Calculated properties

DFT-r2SCAN gives CrCoPd2 (P4/mmm) (remark: doubtful) a net magnetization of 1.41 μB/atom.

HLE17 gives TiCoIrAl (No. 47) a net magnetization of 0.25 μB/atom.

WC predicts that PdNi2Al (P4/mmm) has a net magnetization of 0.11 μB/atom.

DFT-PBEsol predicts that ZrVO$_{4}$ (No. 7) has a net magnetization of 0.17 μB/atom.

optB88-vdW predicts that Co$_{3}$CuAl$_{2}$ (No. 99) has a net magnetization of 0.40 μB/atom.

DFT-PBEsol gives VMn$_{3}$Ga$_{2}$C$_{2}$ (No. 156) a net magnetization of 0.60 μB/atom.

DFT-PBEsol predicts that Sb$_{2}$CrO$_{2}$S$_{3}$ (No. 139) has a net magnetization of 0.34 μB/atom.

DFT-PBEsol predicts that TaCo$_{5}$ (No. 65) has a net magnetization of 0.78 μB/atom.

DSH gives BiCrO3 (R3c) a net magnetization of 0.00 μB/atom. Experiment gives BiCrO3 (C2/c) a saturation moment per atom of 0.01 μB (in a saturating field, approximate weak net moment of antiferromagnet, below 120 K).

DFT-r2SCAN gives chi-WCo$_{3}$ a net magnetization of 0.43 μB/atom.

PBEsol+SOC predicts that Pt$_{3}$Ni$_{2}$Au (No. 123) has a net magnetization of 0.30 μB/atom.

DFT (LDA) predicts that RhPdAg$_{4}$ (No. 47) has a net magnetization of 0.08 μB/atom.

r2SCAN+SOC predicts that TiCoAl$_{2}$ (No. 123) has a net magnetization of 0.42 μB/atom.

r2SCAN+rVV10 predicts that CoSi$_{2}$N$_{2}$S$_{2}$ (No. 12) (under 2 GPa) has a net magnetization of 0.14 μB/atom.

optB86b-vdW gives Nb$_{3}$CoMo$_{4}$ (No. 123) a net magnetization of 0.18 μB/atom.

DFT-r2SCAN gives MnCo2Sn (Fm-3m) (+2.25% shear strain between [110] and [001]) a net magnetization of 1.30 μB/atom. In experiments on unstrained MnCo2Sn (Fm-3m), the saturation moment per atom is 1.27 μB (saturation magnetisation).